Calculated properties

1. AsP₃, selenium dopant on an arsenic site in a sheet, 1 in 12: r²SCAN+rVV10 M_tot per cell 1 μ_B, largest single-site spin moment (m_max) 0.366 μ_B
2. TaIrCo₄ (F4̄3m, #216), iron dopant on a cobalt site, 1 in 16: r²SCAN (remark: doubtful) ΔE_sub -0.2 eV
3. LaAu (Pnma, #62): r²SCAN ΔH_f -0.9 eV per atom
4. (101)-oriented Zr₅Te₄ surface (I4/m, #87), 14.3 Å film: r²SCAN work function φ 3.4 eV
5. Nb2CSSe (P3m1), N substituting for C, 1 in 7: PET-MAD-S 1.6 (machine-learned potential) (remark: doubtful: it includes the strain energy of another functional's geometry) ΔE_sub -1.0 eV
6. Ca₃PdGa₃Ge₂ (P31m, #157): GGA-PBEsol average DOS within approximately ±0.4 eV of the Fermi level 0.353 states/eV per atom
7. Pb₂CdS₂Se (I4/mmm, #139): PET-OMat-S (machine-learned potential) Hill-averaged shear modulus G_H 24.27 GPa, VRH Young's modulus 63.26 GPa, C11 85.74 GPa, C12 46.74 GPa, C13 26.93 GPa, C33 109.9 GPa
8. Mg3La2Pd2 (C2/m): MACE-MPA-0 (machine-learned potential) bulk modulus B_0 54 GPa
9. Cd₂SnSe₂S₂ (P1, #1): PET-OMAD-S (machine-learned potential) atomic volume 26 Å³/atom
10. HgZn₃S₂Se₂ (P3m1, #156): HSEsol theoretical maximum gap around the Fermi energy 0.962 eV, theoretical electronic gap between occupied and empty levels 0.962 eV
11. (101̄0)-oriented NiAuSn₆ surface (R3̄, #148), 9.2 Å film: GGA-PBEsol average DOS within approximately ±0.2 eV of the Fermi level 0.446 states/eV per atom
12. Mg₄NiZn (Fmmm, #69), gallium dopant on a zinc site, 1 in 4: HSE ΔE_sub -0.3 eV
13. TaVO5 (P4/nmm), Sn substituting for V, 1 in 4: LAK theoretical maximum gap around the Fermi energy 2.591 eV, theoretical electronic gap between occupied and empty levels 0.000 eV
14. (001)-oriented LaVO₄ surface (I4₁/a, #88), 11.9 Å film: HSE theoretical direct band gap 4.623 eV
15. (100)-oriented CaCuAl surface (Pnma, #62), 7.0 Å film: GAM work function φ 3.5 eV
16. Ti₂V₃Si₄ (P2₁/c, #14): TM (remark: doubtful: it includes the strain energy of another functional's geometry) ΔH_f -0.9 eV per atom
17. Ag2CdSiS4 (I-42m), (100) surface, 5.5 Å film: LDA (remark: doubtful: it includes the strain energy of another functional's geometry) surface energy per unit area 0.7 J/m2
18. Zr₂HF (P4̄m2, #115): LDA theoretical energy band gap 0.0 eV
19. CoRhAs2P2 (Pc): HSE median of the energy distribution of optical transitions 3.927 eV, mixing enthalpy with respect to P21/c RhAsP and P21/c CoAsP 21.98 meV/atom
20. InGaS₃ (P6₁, #169), vanadium dopant on a gallium site, 1 in 6: r²SCAN theoretical maximum gap around the Fermi energy 1.184 eV, theoretical electronic gap between occupied and empty levels 1.184 eV [experiment: undoped InGaS3 (P61): band gap 2.73 eV (imaging spectroscopic ellipsometry)]
21. Mg₄PtSn (R3̄m, #166), indium dopant on a magnesium site (10-fold site), 3.57% In: rev-vdW-DF2 (remark: doubtful: the k-mesh, or the interpolation on it, may be too coarse) average DOS within approximately ±0.4 eV of the Fermi level 0.353 states/eV per atom
22. corundum-type V2O3 (R-3c), (10-11) surface, 6.0 Å film: BEEF-vdW net magnetization 0.8 μB per atom
23. Hf₃AuCu₂Zn₃ (P31m, #157): r²SCAN length of lattice vector a 6.940 Å, unit cell dimension c 3.535 Å
24. (110)-oriented Fe₄Co₃PtNi₂ surface (P4mm, #99), 4.0 Å film: GGA-PBEsol work function φ 5.0 eV